[r2SCAN] TbB₃O₆ (terbium metaborate) in P1 (remark: 4f levels left out): computed least direct gap = 5.93 eV
[r2SCAN] Li₂ZrTiPt₂Ga₂ in R3m: net moment = 0.00 μB per atom
[r2SCAN] Eu₂Cu₃Ag₆In₈ in R3̄m: volume = 20.4 Å³ per atom
[r2SCAN] Zr₂TiO₆(013) slab in P2₁/c: surface energy = 1.18 J/m²
[r2SCAN+DMFT at 600 K with a fixed double counting] Mn4GaAl5 in C2/m: resistivity's change with a tenth of the assumed scattering rate = 5 %, paramagnet's power factor at 600 K by DMFT = 0.1 μW/(cm K²), paramagnet's electronic thermal conductivity at 600 K by DMFT = 7.4 W/(m K)
[r2SCAN] WC-type hafnium monosulfide: volume = 17.1 Å³ per atom
[r2SCAN] ZnBe₅Te₆(112̄0) slab in P3m1: ionization potential = 5.52 eV
[r2SCAN+rVV10] Ag2ZnSnTe4 in I-4, temperature: 300: lattice thermal conductivity in its best direction at 300 K by the Boltzmann equation in r2SCAN = 1.53 W/(m K), mean lattice thermal conductivity with one isotope of each element at 300 K by the Boltzmann equation in r2SCAN = 1.48 W/(m K), share of the heat-carrying phonons' scattering that is by four-phonon collisions at 300 K by the Boltzmann equation in r2SCAN = 28.6 %, free path beyond which half of the heat is carried at 300 K by the Boltzmann equation in r2SCAN = 75.4 nm, lattice thermal conductivity along a at 300 K by the Boltzmann equation in r2SCAN = 1.45 W/(m K), lattice thermal conductivity along b at 300 K by the Boltzmann equation in r2SCAN = 1.45 W/(m K)
[r2SCAN] LiSc₂O₃ in Cmmm: volume = 10.2 Å³ per atom
[r2SCAN+rVV10, from the Fermi surface] Ca₂AlGeO₆ in Fm3̄m: mean plasma frequency = 2.59 eV
[isotropic Eliashberg theory in r2SCAN] Pd₂GeAs in Pmn2₁: superconducting temperature by isotropic Eliashberg theory = 1.6 K
[r2SCAN+rVV10] chalcopyrite-type NaPN₂: volume = 10.7 Å³ per atom [observed: volume 10.78 Å³/atom (diffraction)]